Simulation summary

r2SCAN, intrinsic part, bands filled at 300 K run on WRh5 (Cmcm) finished: spin Hall conductivity in r2SCAN = 463 ħ/e S/cm, spin Hall conductivity in r2SCAN with the spin along its own flow = 295 ħ/e S/cm
HSE06 run on Rb2SiS3 (C2/m) finished: magnetic moment = 0.00 μB per atom
r2SCAN+rVV10 run on anti-bixbyite trimagnesium dinitride, (111)-oriented surface finished: ionization energy = 3.56 eV
HSE06 run on CaFe2O4-type strontium yttrate finished: lattice thermal conductivity in its best direction at 300 K by the Boltzmann equation in HSE06 = 6.68 W/(m K), rise in the lattice thermal conductivity in HSE06 at 300 K with one isotope of each element = 0.25 %
r2SCAN run on stannite CuZn2GaS4 finished: formation energy = -0.84 eV per atom
r2SCAN run on AgGaCr4S8 (F-43m) finished: volume = 18.4 Å³ per atom
r2SCAN+rVV10 run on potassium tellurate(VI) (P21/c) finished: volume = 16.4 Å³ per atom; vs experimental value: K2TeO4 (Pnma): volume 18.52 Å³/atom (diffraction)
r2SCAN run on La3Ga5O12 (Ia-3d) finished: volume = 12.7 Å³ per atom
r2SCAN run on Cr4ZnGaC2 (P-6m2) finished: computed band gap = 0.00 eV
HSE06+D3 run on ZrTeSe (P3m1) finished: formation energy = -1.29 eV per atom
r2SCAN run on KScMo2O8 (P-3m1) finished: density = 3.22 g/cm³, energy above competing phases = -12 meV/atom, cohesive energy = 5.82 eV/atom; vs experimental value: density 3.22 g/cm³ (directly measured density)
HSE06 run on GaAlTe3 (Cc) finished: computed least direct gap = 1.83 eV, density = 4.94 g/cm³, energy above competing phases = 11 meV/atom
r2SCANh run on ferroelectric lithium metatantalate finished: computed least direct gap = 5.28 eV, computed band gap with spin-orbit coupling = 5.12 eV, density = 7.51 g/cm³, energy above competing phases = -39 meV/atom; vs experimental value: smallest direct gap 4.9 eV (298 K), band gap 4.8 eV (powder, UV-vis diffuse reflectance), density 7.45 g/cm³ (trigonal, single crystal, 298 K)
PBEsol, with HSE06's band energies run on TlErS2 (R-3m) finished: weighted electron mobility, the mobility times the density-of-states mass to the power 3/2 = 43 cm²/(V s), electron mobility along c, where the crystal is tetragonal, trigonal or hexagonal = 20 cm²/(V s)
linear response in r2SCAN run on Zr4C3O (Cmmm) finished: electron-phonon coupling λ = 0.40
r2SCAN+D4 run on δ-Sb2Te (remark: only rough, in a semimetal) finished: ratio of the second-greatest to the greatest of the three principal plasma energies = 1
r2SCAN+rVV10 run on AgMg2InTe4 (I-42m) finished: formation energy = -0.67 eV per atom
r2SCAN+rVV10, with independent particles run on CaCu4As2 (R-3m) finished: film's extinction coefficient k at 248 nm = 1.92, film's refractive index n at 248 nm = 1.98
r2SCAN run on TlLaSe2 (R-3m) finished: density = 6.42 g/cm³, energy above competing phases = -29 meV/atom, cohesive energy = 4.43 eV/atom
Meep, on r2SCAN run on Pt5AgP (P4/mmm) finished: wire-grid extinction ratio at 248 nm = 23.6 dB, wire-grid transmittance at 248 nm = 44 %
r2SCAN run on Lu2UO6 (P2/c) finished: bulk modulus = 163 GPa
r2SCAN+rVV10 run on BaCaMgP2 (Cmc21) finished: lattice thermal conductivity in its best direction at 300 K by the Boltzmann equation in r2SCAN = 3.81 W/(m K)
r2SCAN run on Cu3Nb2O8 (P-1) finished: bulk modulus = 118 GPa
Eliashberg theory (on r2SCAN's linear response, with PBEsol's spin-orbit correction) run on Sc4GeTe3 (Cmmm) finished: Sommerfeld coefficient γ in r2SCAN, with any correction for spin-orbit coupling = 12.20 mJ/(mol K²), superconducting temperature by anisotropic Eliashberg theory in r2SCAN, with any correction for spin-orbit coupling = 0.0 K, electron-phonon coupling λ in r2SCAN, with any correction for spin-orbit coupling = 0.27, superconducting temperature by isotropic Eliashberg theory in r2SCAN, with any correction for spin-orbit coupling = 0.0 K, product of λ and the phonons' mean square energy = 106 meV², logarithmic mean energy of the phonons that couple in r2SCAN, with any correction for spin-orbit coupling = 16.7 meV
r2SCAN run on magnesium antimonate (P-31m) finished: magnetic moment = 0.00 μB per atom
r2SCAN run on SrLaTa2O3N3 (P1), (010) surface finished: surface energy = 1.41 J/m²
r2SCAN+rVV10 run on ordered MgTe0.25Se0.75 (P-43m) finished: volume = 27.8 Å³ per atom
r2SCAN+rVV10 run on Bi2GeO5 (Pnma) finished: bulk modulus = 84 GPa
r2SCAN run on Cu2Al2Se3S (C2) finished: lattice thermal conductivity along a at 300 K by the Boltzmann equation in r2SCAN = 5.86 W/(m K), lattice thermal conductivity along b at 300 K by the Boltzmann equation in r2SCAN = 5.50 W/(m K), lattice thermal conductivity along c at 300 K by the Boltzmann equation in r2SCAN = 5.64 W/(m K), free path beyond which half of the heat is carried at 300 K by the Boltzmann equation in r2SCAN = 140.8 nm, mean lattice thermal conductivity with one isotope of each element at 300 K by the Boltzmann equation in r2SCAN = 5.75 W/(m K), share of the heat-carrying phonons' scattering that is by four-phonon collisions at 300 K by the Boltzmann equation in r2SCAN = 14.0 %
HSE06 run on orthorhombic ZnSiN2 (Pna21) finished: computed least direct gap = 5.16 eV, density = 4.90 g/cm³, energy above competing phases = -184 meV/atom
r2SCAN run on La2Fe2Se5 (Cmc21), (061)-oriented surface (remark: may be polar) finished: surface energy = 0.54 J/m²
r2SCAN run on Be2PN3 (Cmc21) finished: electronic permittivity by r2SCAN = 4.34